First-principles data

crystal & space group & system & theory & remark & result & experiment \\
\hline
Hf$_2$AlC & No. 194 & with the lattice vectors of Ta$_2$AlC & N12 & - & density of electronic states g(E) within roughly 0.2 eV on either side of the Fermi level 0.335 states/eV per atom & - \\
Mg$_3$Al$_3$Si$_2$TaO$_{14}$ & No. 150 & - & SCAN & doubtful: it includes the strain energy of another functional's geometry & ΔE$_f$ -3.1 eV atom⁻¹ & - \\
Sn$_3$CuPd$_2$ & No. 167 & - & GGA-PBEsol & - & ΔE$_f$ -0.4 eV atom⁻¹ & - \\
zincblende MgS & - & - & LDA & - & calculated E$_g$ (direct) 3.104 eV & - \\
Na$_2$NbVS$_4$ & No. 187 & - & LDA & - & hole eff. mass (directional harmonic avg.) 0.861 m0; Hill shear modulus 57.42 GPa; aggregate Young's modulus Y (VRH) 142.1 GPa; C$_{11}$ 180.3 GPa; C$_{12}$ 56.07 GPa & - \\
WCo$_4$Ti$_5$ & No. 123 & - & MS-PBEl & doubtful: the cells may be in different spin or electronic states, so their differences needn't come from the stated change & density of electronic states g(E) within roughly 0.2 eV on either side of the Fermi level 1.001 states/eV per atom & - \\
CdTiO$_3$ & No. 26 & - & r²SCAN & - & total-energy difference E − E_Pna21 0.060 meV per atom & - \\
Cd$_2$Al$_2$Se$_3$Te$_2$ & No. 164 & +1.5% isotropic strain within the (0001) plane & r2SCAN+D3(BJ) & - & atomic volume 28 A^3/atom & - \\
PbGa$_2$ & No. 139 & - & HSE06 & - & lowest q = 0 optical phonon frequency ν$_{opt}$ (minus sign if imaginary) 46.40 cm^-1 & - \\
ordered AlP$_{0.5}$Sb$_{0.5}$ & No. 40 & - & SevenNet-0 (machine-learned potential) & - & ΔE$_f$ -0.4 eV atom⁻¹ & - \\
Ce$_2$MnCuSi$_4$ & No. 38 & - & GGA-PBEsol & - & density ρ 6.260 g/cm³; mean distance to the closest neighbouring atom 2.490 angstrom; a-axis length 4.034 angstrom; unit-cell edge length b 4.037 angstrom; unit-cell edge length c 16.65 angstrom; mean first-shell distance ⟨R⟩ for the Ce site 3.111 angstrom & - \\
Ca$_2$CoNi$_3$ & No. 12 & - & HSE06 & - & density of electronic states g(E) within roughly 0.4 eV on either side of the Fermi level 0.324 states/eV per atom; spin polarisation of the electronic states near the Fermi level -19.46 %; maximum site-projected spin moment 1.912 Bohr magnetons & - \\
Sc$_6$FeAg$_2$ & No. 38 & +0.8% isotropic strain within the (010) plane & GGA-PBEsol & - & density of electronic states g(E) within roughly 0.2 eV on either side of the Fermi level 1.617 states/eV per atom; strain energy 0.755 meV per atom; half-trace of the in-plane stress tensor (compression negative) 0.477 GPa & - \\
SbGaO$_2$S & No. 99 & - & RS-DDH & - & calculated bandgap energy 1.6 eV & - \\
C$_2$H$_6$Mg & No. 14 & - & MS2 & - & hole eff. mass (directional harmonic avg.) 3.343 m0 & - \\
C$_6$H$_6$BrN & No. 11 & - & rVV10 & - & atomic volume 11 A^3/atom & volume 11.43 Å³/atom (120 K, diffraction) \\
VTiMoS$_6$ & No. 156 & - & LDA & doubtful: it includes the strain energy of another functional's geometry & ΔE$_f$ -1.2 eV atom⁻¹ & - \\
Li$_2$CaMgBr$_6$ & No. 146 & - & GGA-PBEsol & - & density ρ 3.661 g/cm³; mean distance to the closest neighbouring atom 2.670 angstrom; a-axis length 6.825 angstrom; unit-cell edge length c 18.81 angstrom; mean distance d$_{avg}$ of the 4 nearest atoms from the Br site 2.750 angstrom & - \\
Ba$_2$CuAgSb$_2$ & No. 187 & [11$\bar{2}$0] axis strained uniaxially by -2% & PBEsol+U & - & calculated bandgap energy 0.0 eV & - \\
Hf$_4$ZrSnN$_8$ & No. 38 & [010] axis strained by +2.4%, remaining dimensions unchanged & HSE06 & - & calculated bandgap energy 1.1 eV & - \\
ZnCN$_2$ & No. 166 & - & WC & - & atomic volume 10 A^3/atom & ZnCN2 (I-42d): volume 13.16 Å³/atom (293 K, diffraction) \\
As$_4$Te$_3$ & No. 166 & - & GGA-PBEsol & - & density of electronic states g(E) within roughly 0.2 eV on either side of the Fermi level 0.090 states/eV per atom & - \\
C$_{10}$H$_6$Te$_2$ & No. 2 & -2.4% isotropic strain within the (001) plane & M06-HF & - & calculated bandgap energy 7.8 eV & - \\
ZrTaNb & No. 156 & - & PBEsol+DMFT & - & largest local d moment surviving at long times in the paramagnet 0.167 Bohr magnetons; largest instantaneous d-shell magnetic moment 1.752 Bohr magnetons; quasiparticle mass enhancement factor m*/m$_b$ 1.056 & - \\
bcc Sr & - & -1.5% isotropic strain within the (111) plane & r²SCAN & - & atomic volume 54 A^3/atom & unstrained Sr (Fm-3m): volume 56.32 Å³/atom (diffraction) \\
HfFe2In & P4/mmm & - & LDA & - & E$_{MCA}$/V (easy axis positive) 0.370 MJ/m³; m$_L$ (most magnetic element) 0.030 Bohr magnetons; Voigt-Reuss-Hill Poisson ratio ν$_{VRH}$ 0.303; polycrystalline longitudinal sound velocity 5.042 km/s; shear sound speed (polycrystalline) 2.679 km/s; Debye temperature from elastic constants 368.6 K & - \\
CIN & No. 160 & at p = 2 GPa & r2SCAN+D3(BJ)-ATM+SOC & - & electron band mass 0.86 m0 & - \\
TiCoSi & Pnma & +1% uniaxial strain along [100] & r²SCAN & - & density of electronic states g(E) within roughly 0.4 eV on either side of the Fermi level 0.704 states/eV per atom; strain energy 0.813 meV per atom; longitudinal stress in uniaxial tension (+) or compression (−) 2.492 GPa & - \\
Mg$_2$Ge$_5$ZnO$_8$ & No. 99 & at p = 1 GPa & r2SCAN+rVV10 & - & atomic volume 13 A^3/atom & - \\
MnCoPtAl & F-43m & -1% biaxial strain in the (110) plane & GGA-PBEsol & - & m$_L$ (most magnetic element) 0.028 Bohr magnetons; strain energy 3.213 meV per atom; half-trace of the in-plane stress tensor (compression negative) -3.965 GPa & - \\
Mn3Sn & Pm-3n & on the lattice of V3Sn & r2SCAN+rVV10 & - & density of electronic states g(E) within roughly 0.2 eV on either side of the Fermi level 0.545 states/eV per atom; spin polarisation of the electronic states near the Fermi level -34.17 %; maximum site-projected spin moment 3.593 Bohr magnetons & unstrained Mn3Sn (P63/mmc): ordered moment 2.54 μB (single crystal, for Mn, single-crystal neutron diffraction at 300 K) \\
HgN3 & P21/c & at 1 GPa & optB88-vdW & - & calculated E$_g$ (direct) 2.641 eV & - \\